DFT results

crystal; space group; system; method; remark; atomic volume [Å3/atom]; experiment
As2 O3; R3m; -; LDA; doubtful: it relaxed to a cell whose proportions differ from the given one's by over 8%; 16.3; As2 O3 (P21/c): volume = 15.41 Å³/atom (diffraction)
Ba1 Hf4 O9; Pmmn; -; r2SCAN; -; 14.9; -
CeIrAl4Si2; P4/mmm; -; r2SCAN; doubtful; 17.9; -
Al4 Mg1 Pd5; P4/mmm; -1% biaxial strain in the (100) plane; PBEsol; -; 14.3; -
ordered Sn0.2Ge0.8Se; Immm; -; SevenNet-l3i5 (machine-learned potential); -; 24.0; -
Co1 F4 Rb2; I4/mmm; spins alternating (101) planes; PBEsol; -; 16.4; -
Ge2 Ni1 Ru1 Sr1; I-4m2; -1.6% biaxial strain in the (100) plane; r2SCAN; -; 18.2; -
In3 O2 Sr7; Cmmm; -1% uniaxial strain along [100]; MACE-MPA-0 (machine-learned potential); -; 28.9; -
Nb1 W1; Amm2; -0.8% uniaxial strain along [001]; PBEsol; -; 16.4; -
Co1 Pb2 V5; P-4m2; -; MACE-MPA-0 (machine-learned potential); -; 15.3; -
Pd1 Pt2 Ta1; Pmmn; -; PET-OMat-S (machine-learned potential); -; 15.7; -
Pd5Li2Sb; I4/mmm; -; PET-OMat-S (machine-learned potential); -; 15.0; -
Ca4SbBr5; C2/m; -1.5% uniaxial strain along [010]; r2SCAN; -; 33.3; -
N8 Ta5 Zr3; Amm2; -; r2SCAN+SOC; -; 11.1; -
Ce2 Cu2 O2 S1 Te1; Imma; -; r2SCAN; -; 18.2; -
Mo4 Ni3 Rh3; P3m1; -; MACE-MPA-0 (machine-learned potential); -; 14.0; -